Calculated properties

HfNi₂Si₂ [I4/mmm, No. 139], ε_[001] = +1%, uniaxial
functional: r²SCAN
unit-cell parameter a: 3.710 Å
length of lattice vector c: 9.717 Å
mass per unit volume: 8.744 g cm⁻³
average nearest-neighbor distance ⟨d_NN⟩: 2.374 Å
d_min(Hf–first shell): 2.866 Å
longest Hf bond length in the first coordination shell: 3.056 Å

Na₂CaGeCl₆ [R3, No. 146], at 0.5 GPa
functional: r²SCAN
unit-cell parameter a: 6.888 Å
length of lattice vector c: 18.45 Å
mass per unit volume: 2.440 g cm⁻³
average nearest-neighbor distance ⟨d_NN⟩: 2.689 Å
d_min(Ge–first shell): 2.665 Å
longest Ge bond length in the first coordination shell: 2.690 Å

Cs₃RbAuI₂Cl [Pm, No. 6]
functional: r²SCAN
unit-cell parameter a: 9.031 Å
cell parameter along the b axis: 5.196 Å
length of lattice vector c: 9.038 Å
mass per unit volume: 4.026 g cm⁻³
average nearest-neighbor distance ⟨d_NN⟩: 3.582 Å
cell angle beta (conventional cell): 109.3 degrees

ordered Ba₀.₂₅Sr₀.₇₅O [Pm3̄m, No. 221], at 8 GPa
functional: r²SCAN
unit-cell parameter a: 5.144 Å
mass per unit volume: 5.663 g cm⁻³
average nearest-neighbor distance ⟨d_NN⟩: 2.572 Å
d_min(Sr–first shell): 2.572 Å
longest Sr bond length in the first coordination shell: 2.572 Å
volumetric change: -7.394 %

ordered In₀.₅Ga₀.₅As [Cm, No. 8], +0.75% equibiaxial strain in (001)
functional: r²SCAN
unit-cell parameter a: 15.54 Å
cell parameter along the b axis: 4.178 Å
length of lattice vector c: 7.191 Å
mass per unit volume: 5.385 g cm⁻³
average nearest-neighbor distance ⟨d_NN⟩: 2.513 Å
d_min(In–first shell): 2.606 Å

InAl3As2Sb2 [R3m], -1.5% biaxial strain in the (0001) plane
functional: HSE06
unit-cell parameter a: 4.202 Å
length of lattice vector c: 42.16 Å
mass per unit volume: 4.551 g cm⁻³
average nearest-neighbor distance ⟨d_NN⟩: 2.552 Å
d_min(As–first shell): 2.450 Å
longest As bond length in the first coordination shell: 2.650 Å

Ag2GeS2Se [Cmc21]
functional: HSE06
unit-cell parameter a: 12.04 Å
cell parameter along the b axis: 7.149 Å
length of lattice vector c: 6.656 Å
mass per unit volume: 5.004 g cm⁻³
average nearest-neighbor distance ⟨d_NN⟩: 2.342 Å
average distance from Se to its 4 nearest neighbors: 2.591 Å

NbIrCo [P6₃/mmc, No. 194], ε_[112̄0] = +3.6%, uniaxial
functional: r²SCAN
unit-cell parameter a: 4.228 Å
length of lattice vector c: 5.312 Å
mass per unit volume: 13.57 g cm⁻³
average nearest-neighbor distance ⟨d_NN⟩: 2.504 Å
d_min(Co–first shell): 2.427 Å
longest Co bond length in the first coordination shell: 2.844 Å

La₂Y₂Sn₂O [I4/mmm, No. 139]
functional: r²SCAN
unit-cell parameter a: 4.688 Å
length of lattice vector c: 17.19 Å
mass per unit volume: 6.231 g cm⁻³
average nearest-neighbor distance ⟨d_NN⟩: 2.785 Å

AgTlI₂ [I4/mcm, No. 140], at 1 GPa
functional: HSE06
unit-cell parameter a: 8.331 Å
length of lattice vector c: 7.706 Å
mass per unit volume: 7.030 g cm⁻³
average nearest-neighbor distance ⟨d_NN⟩: 3.058 Å
d_min(Tl–first shell): 3.612 Å
longest Tl bond length in the first coordination shell: 4.165 Å
expt.: AgTlI2 (I4/mcm) at ambient pressure: a = 8.35, c = 7.66 Å (300 K, X-ray diffraction)

Ca2CdPd2 [C2/m]
functional: r²SCAN
unit-cell parameter a: 7.391 Å
cell parameter along the b axis: 8.600 Å
length of lattice vector c: 4.463 Å
mass per unit volume: 5.950 g cm⁻³
average nearest-neighbor distance ⟨d_NN⟩: 2.841 Å
average distance from Cd to its 4 nearest neighbors: 2.741 Å

PbTiO₃ [P2₁/m, No. 11], -3% equibiaxial strain in (100)
functional: r²SCAN
unit-cell parameter a: 6.267 Å
cell parameter along the b axis: 3.725 Å
length of lattice vector c: 6.478 Å
mass per unit volume: 6.832 g cm⁻³
average nearest-neighbor distance ⟨d_NN⟩: 1.909 Å
d_min(O–first shell): 1.742 Å
expt.: unstrained PbTiO3 (P4mm): density = 7.94 g/cm³

MoCuAl [P4/nmm, No. 129]
functional: r²SCAN
unit-cell parameter a: 3.139 Å
length of lattice vector c: 8.542 Å
mass per unit volume: 7.359 g cm⁻³
average nearest-neighbor distance ⟨d_NN⟩: 2.573 Å
average distance from Mo to its 14 nearest neighbors: 2.844 Å

Pt₃TeS₅ [Cm, No. 8], ε_[010] = +1.5%, uniaxial
functional: r2SCAN+D3(BJ)
unit-cell parameter a: 11.95 Å
cell parameter along the b axis: 3.682 Å
length of lattice vector c: 8.194 Å
mass per unit volume: 8.140 g cm⁻³
average nearest-neighbor distance ⟨d_NN⟩: 2.415 Å
d_min(Pt–first shell): 2.361 Å

Ag2CaPbCl6 [R3]
functional: r²SCAN
unit-cell parameter a: 7.008 Å
length of lattice vector c: 18.96 Å
mass per unit volume: 4.174 g cm⁻³
average nearest-neighbor distance ⟨d_NN⟩: 2.711 Å

AlSiTe₃ [C2/m, No. 12], +0.5% equibiaxial strain in (001)
functional: r2SCAN+rVV10
unit-cell parameter a: 6.890 Å
cell parameter along the b axis: 11.94 Å
length of lattice vector c: 7.520 Å
mass per unit volume: 4.932 g cm⁻³
average nearest-neighbor distance ⟨d_NN⟩: 2.535 Å
d_min(Al–first shell): 2.837 Å

K₄HClBr₂ [P2/m, No. 10]
functional: HSE06
unit-cell parameter a: 7.816 Å
cell parameter along the b axis: 4.517 Å
length of lattice vector c: 7.848 Å
mass per unit volume: 2.240 g cm⁻³
average nearest-neighbor distance ⟨d_NN⟩: 3.133 Å
cell angle beta (conventional cell): 109.3 degrees

SrCa₅O₆ [C2/m, No. 12], -1% equibiaxial strain in (001)
functional: r²SCAN
unit-cell parameter a: 5.894 Å
cell parameter along the b axis: 10.21 Å
length of lattice vector c: 5.974 Å
mass per unit volume: 3.756 g cm⁻³
average nearest-neighbor distance ⟨d_NN⟩: 2.368 Å
d_min(Sr–first shell): 2.483 Å

LiCd₂GaS₄ [I4̄2m, No. 121], +1.5% equibiaxial strain in (001)
functional: HSE06
unit-cell parameter a: 5.839 Å
length of lattice vector c: 10.80 Å
mass per unit volume: 3.874 g cm⁻³
average nearest-neighbor distance ⟨d_NN⟩: 2.382 Å
longest S bond length in the first coordination shell: 2.543 Å
lattice strain Δd/d_0 of the (001) planes: -1.993 %

K3InI4 [I4/mmm]
functional: r²SCAN
unit-cell parameter a: 7.059 Å
length of lattice vector c: 14.16 Å
mass per unit volume: 3.482 g cm⁻³
average nearest-neighbor distance ⟨d_NN⟩: 3.528 Å
d_min(In–first shell): 3.525 Å
longest In bond length in the first coordination shell: 3.530 Å

K₂CdSnS₄ [I4̄, No. 82], at 0.5 GPa
functional: r²SCAN
unit-cell parameter a: 7.296 Å
length of lattice vector c: 8.478 Å
mass per unit volume: 3.220 g cm⁻³
average nearest-neighbor distance ⟨d_NN⟩: 2.614 Å
d_min(Cd–first shell): 2.532 Å
longest Cd bond length in the first coordination shell: 2.532 Å
expt.: K2CdSnS4 (monoclinic) at ambient pressure: density = 3.209 g/cm³ (X-ray density)

Sb₃AsS₂Se₄ [Cm, No. 8]
functional: r2SCAN+D3(BJ)
unit-cell parameter a: 19.16 Å
cell parameter along the b axis: 3.905 Å
length of lattice vector c: 6.872 Å
mass per unit volume: 5.336 g cm⁻³
average nearest-neighbor distance ⟨d_NN⟩: 2.642 Å
cell angle beta (conventional cell): 96.94 degrees

ScIr₂In [Fm3̄m, No. 225]
functional: r²SCAN
unit-cell parameter a: 6.428 Å
mass per unit volume: 13.61 g cm⁻³
average nearest-neighbor distance ⟨d_NN⟩: 2.783 Å

MoRu3 [P63/mmc]
functional: PBEsol
unit-cell parameter a: 5.433 Å
length of lattice vector c: 4.311 Å
mass per unit volume: 12.03 g cm⁻³
average nearest-neighbor distance ⟨d_NN⟩: 2.665 Å